Simulation summary

## SbAs (antimony arsenide) [R3m, No. 160]
PBE results
remark: doubtful
density of states within about 0.2 eV of the Fermi level: 0.070 states/eV per atom

## CdPbTe₂ [R3̄m, No. 166], uniaxial strain ε = +1.2% along [0001]
r2SCAN results
lattice constant a: 4.443 Å
lattice constant c: 22.11 Å
density: 7.576 g/cm³
mean distance to the nearest neighbour: 3.114 Å
shortest distance from Te to its first shell of neighbours: 3.067 Å
longest distance from Te to its first shell of neighbours: 3.255 Å

## CaCoO₂ [P4/mmm, No. 123]
PBEsol results
density: 4.880 g/cm³
mean distance to the nearest neighbour: 2.016 Å
lattice constant a: 3.737 Å
lattice constant c: 3.192 Å
mean distance from the Co site to its 4 nearest neighbours: 1.869 Å

## O₈Ti₃Zr [P4̄m2, No. 115], -3.6% biaxial strain parallel to (110)
GW (G₀W₀@PBEsol) results
computed smallest direct gap: 3.754 eV

## HgI₄Pb [R3̄m, No. 166]
PBE+D3(BJ) results
lowest optical phonon at the zone centre (negative if imaginary): 14.77 cm⁻¹

## Al₃La₂LuSe₉ [Cmmm, No. 65], at 6 GPa
r2SCAN results
lattice constant a: 6.770 Å
lattice constant b: 20.65 Å
lattice constant c: 4.743 Å
density: 6.233 g/cm³
mean distance to the nearest neighbour: 2.521 Å
mean distance from the Se site to its 2 nearest neighbours: 2.412 Å

## β-LiAl [Fd-3m]
PBEsol results
density of states within about 0.2 eV of the Fermi level: 0.178 states/eV per atom
mean Fermi velocity: 5.497 10⁵ m/s
melting point: 874.2 K
lab value: melting point = 993 K

## rock-salt silver monochloride [Fm3̄m, No. 225], +1% biaxial strain parallel to (001)
GFN1-xTB (tight binding) results
electron effective mass: 0.76 m_e
lab value: unstrained AgCl (Fm-3m): electron mass = 0.41 m_e (polaron)

## stannite Ag₂CdS₄Sn
r2SCAN results
volume: 24.6 Å³/atom

## Co₄GeIn [P6̄m2, No. 187]
BLYP results
remark: doubtful: it includes the strain energy of another functional's geometry
formation energy: 0.37 eV/atom

## MoS₂Se₂V [P3m1, No. 156]
LDA results
largest spin moment on one atom: 0.577 μB

## HgI (dimercury diiodide) [P6₃mc, No. 186]
r2SCAN+D3(BJ) results
energy relative to the I4/mmm structure: 321.3 meV/atom

## TlTe (thallium monotelluride) [I4/mcm, No. 140], +2% biaxial strain parallel to (100)
MACE-MPA-0 (machine-learned potential) results
volume: 35.3 Å³/atom
lab value: unstrained TlTe (I4/mcm): volume = 32.37 Å³/atom (diffraction)

## LaCoAl4 [Pmma]
PBE results
lattice constant a: 7.704 Å
lattice constant b: 4.063 Å
lattice constant c: 6.994 Å
lab value: a = 7.701, b = 4.082, c = 7.023 Å (diffraction, on the paper's own axes)

## HfMo₂N₃ [P6̄m2, No. 187], +1.5% biaxial strain parallel to (101̄0)
PET-OMat-S (machine-learned potential) results
volume: 10.9 Å³/atom

## HfZr2CN2 [C2]
PBE results
density of states within about 0.4 eV of the Fermi level: 0.272 states/eV per atom